Simulation summary

| Crystal | Space group | Case | Theory | Remark | Result | measured |
|---|---|---|---|---|---|---|
| Sr3Ta4O12 | Im-3 | (310) surface | r2SCAN+rVV10 | - | E_surf 1.47 J/m^2 | - |
| AlRbO₂ | No. 61 | - | HSE06 hybrid DFT | - | calculated direct band gap 5.73 eV; calculated energy gap including spin-orbit interaction 5.70 eV | - |
| ferroelectric perovskite TiCdO₃ | No. 33 | neutral O monovacancy (V_O), O-rich | r2SCAN meta-GGA | - | E_form 4.64 eV | - |
| Pt₈LaSrB₂ | No. 191 | - | r2SCAN meta-GGA | - | magnetic moment 0.00 μ_B/atom | - |
| Ti₂ThO₆ | No. 15 | - | HSE06 hybrid DFT | - | calculated direct band gap 5.06 eV | - |
| rock-salt LaTe | Fm-3m | - | r2SCAN meta-GGA | - | cell volume per atom 34.2 Å³/atom | volume 33.22 Å³/atom (diffraction) |
| Pd₂LaLi₄ | No. 136 | - | r2SCAN meta-GGA | - | cell volume per atom 18.4 Å³/atom | - |
| Y₂CaTe₄ | No. 10 | - | r2SCAN+rVV10 | - | magnetic moment 0.00 μ_B/atom | - |
| Ga2BiP | I-42d | - | HSE06+D3 | - | ΔEf -0.19 eV per atom | - |
| InZn₂CuSe₄ | No. 82 | - | r2SCAN+rVV10 | - | cell volume per atom 23.3 Å³/atom | - |
| LaNb3O9 | P21/m | no spin | r2SCAN meta-GGA | - | cell volume per atom 14.1 Å³/atom | - |
| ZnSc2O4 | Fd-3m | - | r2SCAN+rVV10 | - | elongation of the crystal's equilibrium form 1; flatness of the Wulff polyhedron 1; fractional area of the dominant set of symmetry-equivalent faces on the Wulff polyhedron 40 %; Wulff-averaged surface energy 1.59 J/m^2; energy of formation for a particle 5 nanometres in size -3.083 eV per atom; Wulff crystal sphericity 0.949 | - |
| NiCo₁₄ | No. 136 | (001) surface | r2SCAN meta-GGA | - | E_surf 2.29 J/m^2 | - |
| Pt₄Tb₃Si₄ | No. 71 | - | r2SCAN meta-GGA | - | density ρ 11.12 g/cm^3; decomposition energy (negative if stable) 8 meV/atom; density of states at the Fermi level 0.57 per eV per atom | - |
| L12 CrPt3 | Pm-3m | - | r2SCAN meta-GGA | - | shear modulus of elasticity 91 GPa; elastic modulus 242 GPa | - |
| B1 ScSb | - | - | r2SCAN+rVV10 | - | ΔEf -1.13 eV per atom | formation enthalpy -224 kJ/mol (298 K, direct synthesis calorimetry) |
| MgHf5N5 | C2/m | - | r2SCAN meta-GGA | - | compression modulus 230 GPa | - |
| ordered Mg₀.₆Hg₀.₄Se | No. 119 | - | DD-r2SCANH with spin-orbit coupling | - | DD-r²SCANH Eg(min. direct) − Eg(fundamental) 0.00 eV | - |
| natroxalate (Na₂C₂O₄) | - | - | r2SCAN+rVV10 | - | cell volume per atom 11.4 Å³/atom | volume 11.92 Å³/atom (295 K, diffraction) |
| NiNdP₂ | No. 62 | - | r2SCAN meta-GGA | - | cell volume per atom 17.8 Å³/atom | - |
| Be₃Co | No. 123 | - | r2SCAN meta-GGA | - | shear modulus of elasticity 103 GPa; elastic modulus 253 GPa | - |
| Rh₅Ti | No. 123 | - | r2SCAN meta-GGA | - | calculated bandgap 0.00 eV | - |
| CdEr₂S₄ spinel | - | - | r2SCAN+rVV10 | - | density ρ 5.58 g/cm^3; decomposition energy (negative if stable) -13 meV/atom | density 5.41 g/cm³ (spinel, experimental) |
| ordered CdSe₀.₂S₀.₈ | No. 119 | - | HSE06 hybrid DFT | - | calculated direct band gap 1.93 eV; calculated energy gap including spin-orbit interaction 1.86 eV | - |
| Sc₂GeO₅ | No. 15 | - | r2SCAN meta-GGA | - | hole polaron level above the VBM 2.03 eV; hole self-trapping energy 0.751 eV | - |
| TiSrO₃ | No. 148 | - | HSE06 hybrid DFT | - | calculated direct band gap 5.42 eV; calculated energy gap including spin-orbit interaction 5.40 eV | TiSrO3 (Pm-3m): band gap 3.2 eV (298 K); TiSrO3 (cubic perovskite, Pm-3m): smallest direct gap 3.75 eV (Γ-Γ) |
| ordered Mg₀.₈Zn₀.₂Se | No. 4 | (100) surface | r2SCAN meta-GGA | - | IP 6.54 eV | - |
| AlFe₄Si₃ | No. 123 | interstitial B atom (Bᵢ) | r2SCAN meta-GGA | - | E_bind (single B interstitial) -2.79 eV; relaxation volume of one B interstitial 10.5 Å3; change in total magnetization of the cell upon insertion of one B atom 0.00 μB | - |
| Co₃Sc₂Ge₅ | No. 36 | - | DFT (PBEsol) | - | shear modulus of elasticity 64 GPa; elastic modulus 168 GPa | - |
| Ta₂TiSe₄ | No. 12 | - | DFT (PBEsol) | the magnetic order is undecided | maximum local moment m_max 0.72 μB; magnetic polarization J 0.00 T; absolute DOS spin polarization at EF 0.00 %; FM stabilisation energy against the most favourable competing order -3 meV per magnetic atom | - |
| MoZrSi | No. 62 | (001) surface | r2SCAN meta-GGA | - | work function Φ 4.09 eV | - |
| Gd8Lu7GaO24 | P-1 | - | r2SCAN meta-GGA | - | shear modulus of elasticity 72 GPa; elastic modulus 189 GPa | - |